Simulation summary

[DFT (r2SCAN)] orthorhombic ordered In₀.₅Ga₀.₅As₀.₅Sb₀.₅ [Pmn2₁, No. 31]: calculated bandgap energy = 0.00 eV
[DFT-PBEsol] cubic LiTaOsGe [F4̄3m, No. 216]: second-order elastic constant C44 = 132.1 GPa, Voigt-Reuss-Hill Poisson ratio ν_VRH = 0.308, polycrystalline longitudinal sound velocity = 4.937 km s⁻¹, S-wave velocity of the polycrystalline material = 2.602 km s⁻¹, Debye temperature Θ_D from the average sound velocity = 358.6 K
[DFT (r2SCAN)] orthorhombic TiCuGaAl [Pmmm, No. 47]: volume = 14.3 A^3/atom
[DFT (r2SCAN)] orthorhombic NbMo₂Al [Ama2, No. 40]: electrical resistivity at 300 K = 94.8 micro-ohm cm
[r²SCAN+rVV10] tetragonal MnAl₂Te₄ [I4̄2m, No. 121]: calculated bandgap energy = 1.31 eV
[DFT (r2SCAN)] monoclinic SrZnF₅ [C2/c, No. 15]: volume = 15.8 A^3/atom
[PET-OMat-S (machine-learned potential)] tetragonal Mn₃MoRu₂ [P4/mmm, No. 123]: second-order elastic constant C44 = 109.0 GPa, Voigt-Reuss-Hill Poisson ratio ν_VRH = 0.320, polycrystalline longitudinal sound velocity = 5.478 km s⁻¹, S-wave velocity of the polycrystalline material = 2.818 km s⁻¹, Debye temperature Θ_D from the average sound velocity = 393.6 K
[r²SCAN-L] tetragonal Ta₂W₅ [I4/mmm, No. 139]: volume = 16.6 A^3/atom
[HSE06+D3(BJ)] trigonal ZrVI₆ [P3̄1m, No. 162] (remark: not the ground state): largest local spin magnetic moment μ_spin = 2.585 Bohr magnetons
[GFN1-xTB (tight binding)] In3P2As [Imm2]: Debye temperature Θ_D from the average sound velocity = 231.5 K
[BLYP] Nb [Im-3m], -0.75% uniaxial strain along [001]: density of electronic states g(E) within roughly 0.2 eV on either side of the Fermi level = 1.687 states/eV per atom, avg. Fermi velocity v_F = 5.138 10⁵ m/s, free-carrier plasma energy averaged over all directions = 8.877 eV, in-plane Drude plasma frequency = 8.850 eV, c-axis Drude plasma frequency = 8.933 eV, ρ × λ (directional average) = 4.008 10⁻¹⁶ Ω m² [expt.: unstrained Nb (Im-3m): plasma energy = 7.21 eV (from infrared Drude fit, optical), plasma energy = 7.91 eV (from infrared Drude fit, optical), product of resistivity and mean free path = 3.7 10⁻¹⁶ Ω m² (the empirical constant of Goodman and Kuhn)]
[hybrid DFT (HSE06)] TiW2C2 [Immm], on the lattice of TiNb2C2: lowest ω_opt(Γ) (< 0 if imaginary) = 142.5 1/cm
[HSEsol] Ta2GaC MAX phase [P63/mmc]: lowest ω_opt(Γ) (< 0 if imaginary) = 65.67 1/cm
[DFT (r2SCAN)] tetragonal HfTiSi [I4/mmm, No. 139] (remark: doubtful): free-carrier plasma energy averaged over all directions = 4.093 eV, c-axis Drude plasma frequency = 3.890 eV
[hybrid DFT (HSE06)] HgCd3Se4 [P-43m]: volume = 29.1 A^3/atom
[DFT-PBEsol] orthorhombic ordered Ga₀.₅Al₀.₅As [Pmm2, No. 25]: VRH shear modulus G = 41.17 GPa, Young's modulus (Voigt–Reuss–Hill average) = 103.5 GPa, Voigt-Reuss-Hill Poisson ratio ν_VRH = 0.257, calculated Vickers hardness (empirical relation) = 6.216 GPa, polycrystalline longitudinal sound velocity = 5.294 km s⁻¹